DFT results

r2SCAN meta-GGA predicts that Al5Ir4Co in R-3m, No. 166 has an atomic volume of 13.2 Å³/atom.

r2SCAN meta-GGA gives IrRb2O4 in I4/mmm, No. 139 an atomic volume of 15.7 Å³/atom.

In experiments on Mn2CsP2 (I4/mmm), the volume is 23.87 Å³/atom (diffraction). r2SCAN meta-GGA gives Mn2CsP2 in I4/mmm, No. 139 an atomic volume of 24.5 Å³/atom.

As measured, MnLiO2 (Pmmn) has a volume of 9.23 Å³/atom (diffraction). r²SCAN+U+rVV10 predicts that MnLiO2 in Cm, No. 8 has an atomic volume of 9.9 Å³/atom.

Measurements on Ba2SnO4 (I4/mmm) find a volume of 16.17 Å³/atom (diffraction). r2SCAN meta-GGA predicts that Ruddlesden-Popper Ba2SnO4 in I4/mmm has an atomic volume of 16.4 Å³/atom.

Measurements on MgF2 (P42/mnm) find a volume of 10.73 Å³/atom (diffraction). rev-vdW-DF2 gives MgF2 in P4_2/nmc, No. 137 an atomic volume of 10.8 Å³/atom.

r2SCAN meta-GGA predicts that MoWC2 in P-6m2, No. 187 has an atomic volume of 10.4 Å³/atom.

r2SCAN meta-GGA predicts that VCu2LiO4 in Pmn2_1, No. 31 has an atomic volume of 11.1 Å³/atom.

r2SCAN meta-GGA gives RbMn3O6 in Cmcm an atomic volume of 14.6 Å³/atom.

r2SCAN meta-GGA gives ScCmO3 in Pnma, No. 62 an atomic volume of 12.8 Å³/atom.

Measurements on CsZn4P3 (P4/mmm) find a volume of 21.56 Å³/atom (200 K, diffraction). r²SCAN+rVV10 gives CsZn4P3 in R-3m an atomic volume of 21.0 Å³/atom.

Experiment gives KPrTe2 (R-3m) a volume of 37.21 Å³/atom (diffraction). DFT (PBE) gives KPrTe2 in R-3m an atomic volume of 38.7 Å³/atom.

r2SCAN meta-GGA predicts that PbNiGd in P-62m, No. 189 has an atomic volume of 21.2 Å³/atom.

Experiment gives Mn3K4F12 (I41/amd) a volume of 14.97 Å³/atom (diffraction). DFT (PBE) gives Mn3K4F12 in I4/mmm, No. 139 an atomic volume of 15.6 Å³/atom.

r²SCAN+rVV10 predicts that RuRbO2F2 in P4/mmm, No. 123 has an atomic volume of 14.8 Å³/atom.

DFT (PBE) predicts that LaAgO2 in P6_3/mmc, No. 194 has an atomic volume of 19.7 Å³/atom.

r²SCANh gives TlLiO2 in Pmc2_1, No. 26 an atomic volume of 13.3 Å³/atom.

In experiments on Sc2Co (I4/mcm), the volume is 19.04 Å³/atom (diffraction). r2SCAN meta-GGA predicts that Sc2Co in I4/mcm (no spin) has an atomic volume of 18.5 Å³/atom.

r2SCAN meta-GGA predicts that AlIr2Lu6 in Immm, No. 71 has an atomic volume of 23.6 Å³/atom.

DFT (PBE) predicts that AuNaCs2 in R-3m, No. 166 has an atomic volume of 62.2 Å³/atom.

In experiments on PrB2O4Cl (P-1), the volume is 13.12 Å³/atom (diffraction). r²SCAN+rVV10 gives PrB2O4Cl in P-1, No. 2 an atomic volume of 13.1 Å³/atom.

As measured, PbSbO2Cl (Cmcm) has a volume of 18.69 Å³/atom (diffraction). r²SCAN+rVV10 predicts that PbSbO2Cl in Cmcm has an atomic volume of 18.6 Å³/atom.

DFT (PBE) predicts that Os2Ta in I4/mmm, No. 139 has an atomic volume of 15.7 Å³/atom.

r²SCAN+rVV10 predicts that SiTe2 in P42/nmc has an atomic volume of 31.5 Å³/atom.

DFT (PBEsol) gives Rh2Ru3Ni in P-62m, No. 189 an atomic volume of 13.0 Å³/atom.

HSE06 hybrid DFT predicts that CaMgN2 in P63/mmc has an atomic volume of 12.1 Å³/atom.

r²SCAN+rVV10 gives RbTlSe2 in I4/mcm an atomic volume of 30.5 Å³/atom.

In experiments on BeSiN2 (Pna21), the volume is 8.36 Å³/atom (diffraction). HSE06 hybrid DFT predicts that BeSiN2 in Cm has an atomic volume of 8.3 Å³/atom.

r2SCAN meta-GGA predicts that LiOsMoO6 in R3 has an atomic volume of 11.1 Å³/atom.

r²SCAN+D4 predicts that As3OS5I in P-1, No. 2 has an atomic volume of 27.8 Å³/atom.

DFT (PBE) gives KZnSb2 in P4/nmm an atomic volume of 31.7 Å³/atom.

r²SCAN+rVV10 predicts that AlGaCu2Se4 in I-42m, No. 121 has an atomic volume of 21.4 Å³/atom.